Crystal, Symmetry, System, lab value, Method, Average volume per atom [Å^3/atom]
CaC2, I4/mmm, (001)-plane biaxial strain: +1.5%, unstrained CaC2 (P-1): volume 16.32 Å³/atom (diffraction), GGA-PBEsol, 15.9